Q: What does r2SCAN meta-GGA give for interstitial O paired with Co substituting for Al in aluminum (Fm-3m) (108 atoms in the defect-free supercell) (remark: not checked against measurements; too high if the lone guest has a lower state with a moment; may not be converged with the k-mesh)?
A: The maximum binding energy among the configurations examined (attraction positive) is 0.037 eV.

Q: What does r2SCAN+rVV10 give for a free-standing (111) film of 5 cation layers cut from monoclinic (P21/c) HfO2 (at +3% biaxial strain, bare) (remark: not checked against measurements)?
A: The average bond length d_avg in cation layer 1 from the surface (mean of both sides of the slab) is 2.099 Å, the average bond length d_avg in cation layer 2 from the surface (mean of both sides of the slab) is 2.139 Å and the average bond length d_avg in cation layer 3 from the surface (mean of both sides of the slab) is 2.139 Å.

Q: What does ωB97M-V//ωB97X-D3(BJ) give for gaseous Sn(SiH3)⁺ (cation of: (silyl)tin)?
A: The ground-state spin multiplicity (2S + 1) is 1.

Q: What does optB88-vdW//rev-vdW-DF2 give for Ru(CO) on the (0001) surface of ruthenium precovered with 9.8 oxygen atoms per nm² (1.02 nm² surface supercell) (remark: the same calculation in rev-vdW-DF2 missed its lab check on clean surfaces)?
A: The formation energy relative to Ru(s), CH4(g), H2O(g) and H2(g) is 2.93 eV and the coverage-induced change in adsorption energy from the clean surface (positive if weaker) is 0.81 eV.

Q: What does transition-state theory on CCSD(T)//PBE0-D3(BJ) give for the gas-phase reaction RuF3 + SiH4 → RuHF2 + SiH3F (remark: not checked against measurements; the reactants first form a complex; oxidative addition wasn't searched; at the collision or kT/h limit)?
A: The log10 of the reaction frequency per molecule (s⁻¹) in 100 Pa of co-reactant at 200 °C is 6.9.

Q: What does DFT (PBEsol) give for titanium on the silicon site (Ti_{Si}) in C54 titanium disilicide (Fddd) (remark: not checked against measurements)?
A: The change in defect formation energy at -1.5% volumetric strain under hydrostatic deformation is 71 meV, the change in defect formation energy at +1.5% volumetric strain under hydrostatic deformation is -70 meV, the change in defect formation energy at -2% biaxial strain in the (001) plane is 22 meV, the change in defect formation energy at +2% biaxial strain in the (001) plane is -57 meV, the change in defect formation energy at -1% strain under uniaxial stress along [100] is 17 meV and the change in defect formation energy at +1% strain under uniaxial stress along [100] is -23 meV.

Task: estimate the HSE06 on r2SCAN geometries result for an O atom (bonded to 3 Ga; 2.62 Å from the defect) at interstitial H (charge -1; as H on metal; nearest metals In at 2.0 Å, Ga at 2.1 Å, In at 2.2 Å, Ga at 2.6 Å and Ga at 3.0 Å) in amorphous mixed oxide of indium, gallium and zinc in the atomic proportions 2:2:1 (remark: such values missed their lab check; a learned potential made the glass; usually not the lowest form at this charge).
Answer: oxygen-17 quadrupolar coupling C_Q 6.39 MHz

Q: What does optB88-vdW//r2SCAN+rVV10 give for HfCl4 adsorbed on a full inhibitor layer of butyltrihydroxysilane (bound by Si(nBu)(OH)3 + H* → SiC4H11O2* + H2O; 2.8 per nm²) on a-SiO2 with an OH site density of 4.1 sites/nm² (1.45 nm² surface unit cell) (remark: not checked against measurements; one patch of a glass that a learned potential made; the slab has a lower form)?
A: The E_ads of the molecule (negative = bound) is -1.62 eV.

Q: What does DD-r2SCAN give for Sb on Ga's site in InGaZnO4 (P2/m) (with its cations ordered, net spin 0 μB at charge +2 and 1 μB at charge +1) (remark: one charge is never the lowest (negative U); such values missed their lab check)?
A: The E_abs for electron photoemission to the conduction band from q = +1 (vertical) is 2.27 eV and the vertical PL energy, valence band hole captured by the defect at q = +1 is 1.81 eV.

Q: What does RPBE give for L12 ZrRh3 (Pm-3m)?
A: The lattice parameter a is 3.981 Å.
In experiments on it, a = 3.927 Å (diffraction).

Q: What does LC-ωPBE-D3(BJ)/SMD//B3LYP-D4 with no outer waters give for the aqueous conversion of [Ca(C6H5O7)(H2O)5]⁻ (dodecahedral, singlet, ligand bound by 1 alcohol OH and 2 carboxyl O, protonated at coordinated alcohol O) to [Ca(C6H5O7)(H2O)4]⁻ (capped octahedral, singlet, ligand bound by 1 alcohol OH and 2 carboxyl O, protonated at coordinated alcohol O) (balanced by liquid water; ligand, in any protonation state: citrate) (remark: not checked against measurements)?
A: The ΔG° at 25 °C is -7.6 kJ/mol.

Q: What does B2GP-PLYP-D3(BJ)//ωB97X-D3(BJ) give for the gas-phase dissociative electron attachment e⁻ + MoO2MeCl → Mo(O)MeCl⁻ + O (remark: not checked against measurements)?
A: The 0 K thermochemical threshold energy is 5.18 eV.

Task: estimate the CCSD(T)//ωB97X-D3(BJ) result for the gas-phase ion-pair formation e⁻ + SiH3(OSiMe3) → SiH2(OSiMe3)⁺ + H⁻ + e⁻ (remark: not checked against measurements).
Answer: 0 K thermochemical threshold energy 9.91 eV

Q: What does r2SCAN+rVV10 give for Zn-Zr co-doped wurtzite GaN with 25% Zn and 25% Zr on the cation sites (no applied stress, one SQS realization with cell contents Ga24Zn12Zr12N48)?
A: The mean Z*⊥(N), perpendicular to c is -2.86 e and the mean BEC of N along c is -3.05 e.

Task: estimate the CCSD(T)//ωB97X-D3(BJ) result for the gas-phase proton-transfer reaction WOF4 + HCl → WOClF3 + HF (remark: the same calculation in ωB97M-V missed its lab check on transition metals' reaction enthalpies).
Answer: enthalpy change from reactants to products at 298 K 24.0 kJ/mol

Task: estimate the HISS + one-dimensional multiphonon theory with HSE06 coupling result for a silicon interstitial (Si_{i}) in 4H-silicon carbide (total magnetic moment 0 μB for q = +4 and 1 μB for q = +3, metastable configuration at q = +3) (remark: one charge is never the lowest (negative U); an unsure charge correction; from an extrapolated curve; other routes probably dominate; such values missed their lab check badly, and real capture can be far faster).
Answer: direct non-radiative multiphonon capture cross-section for electrons at 300 K, defect initially in charge state +4 4.6e-19 cm²